Calculated properties

La2Co2O3Se2 (100) surface in I4/mmm, 6.0 Å film
functional: DFT (LDA)
remark: not the ground state; doubtful
vacuum work function: 3.58 eV

LaNi2Ge2 in I4/mmm, (100) surface, 6.2 Å film
functional: DFT-PBEsol
vacuum work function: 3.87 eV

MoReS4 in Pmmn, sheet, 2 layers
functional: rev-vdW-DF2
vacuum work function: 4.42 eV

fcc cadmium (001) surface, 6.8 Å film
functional: DFT-PBE
vacuum work function: 3.95 eV
experimental value: Cd (A3, P63/mmc): work function = 4.1 eV

HfMoAs4 (010) surface in Cm, 5.0 Å film
functional: DFT-PBEsol
vacuum work function: 4.26 eV

Hf2Ni2Al (100) surface in P4/mbm, 7.0 Å film
functional: DFT (LDA)
vacuum work function: 3.61 eV

NbP (niobium phosphide) in I4_1md, (110) slab, 10.5 Å film
functional: optB88-vdW
vacuum work function: 4.11 eV

Al (aluminum), (001)-oriented slab, about 10 Å thick, with In for the outermost Al
functional: rSCAN
remark: doubtful
vacuum work function: 3.96 eV

TaS2 (tantalum disulfide) in R-3m, nanosheet, 2 layers
functional: optB88-vdW
vacuum work function: 5.23 eV
experimental value: TaS2 (P63/mmc): work function = 5.6 eV

purple plague (Al2Au), (111) slab, 6.9 Å film
functional: DFT-PBEsol
vacuum work function: 4.46 eV

eta-TiNi3 in P63/mmc, (0001) surface, 10.3 Å film
functional: DFT-PBEsol
vacuum work function: 5.16 eV

YVS6 in Pm, nanosheet, 1 layer
functional: rVV10
remark: doubtful
vacuum work function: 5.95 eV

Pb2SSe in R-3m, (11-20) surface, 6.4 Å film
functional: DFT-PBEsol
vacuum work function: 4.37 eV

Co2NiSi6 (100) surface in Immm, 7.5 Å film
functional: WC
vacuum work function: 4.94 eV

ZrV2N3 (10-10) surface in P-3m1, 10.4 Å film
functional: DFT-PBEsol
vacuum work function: 4.34 eV

GaTe, neutral Te-on-Ga antisite in a sheet, under +2.4% of biaxial strain in its plane, 36-atom cell
functional: DFT-PBE
vacuum work function: 4.58 eV

WMoN in I41md, (110) surface, 7.5 Å film
functional: PBEsol+SOC
vacuum work function: 4.34 eV

IrPtGeSi in Pmn21, (100) surface, 7.2 Å film
functional: DFT-PBEsol
vacuum work function: 4.90 eV

WMoN2 (11-20) surface in P3m1, 7.0 Å film
functional: DFT-PBE
vacuum work function: 4.15 eV

NaTl-type LiCd in Fd-3m, (111) surface, 15.5 Å film
functional: DFT-PBEsol
vacuum work function: 3.14 eV

CoNi2Al3 (10-10) surface in P-3m1, 7.0 Å film
functional: r2SCAN+rVV10
vacuum work function: 4.53 eV

TiFe3Co2 (100) surface in Cmmm, 4.0 Å film
functional: AM05
remark: doubtful
vacuum work function: 4.23 eV

ScN (scandium nitride), (001)-oriented slab, about 14 Å thick
functional: WC
vacuum work function: 3.62 eV

BiSb3Se6, neutral Se vacancy (site 4 of 6) in a sheet, 20-atom cell
functional: DFT-r2SCAN
vacuum work function: 4.78 eV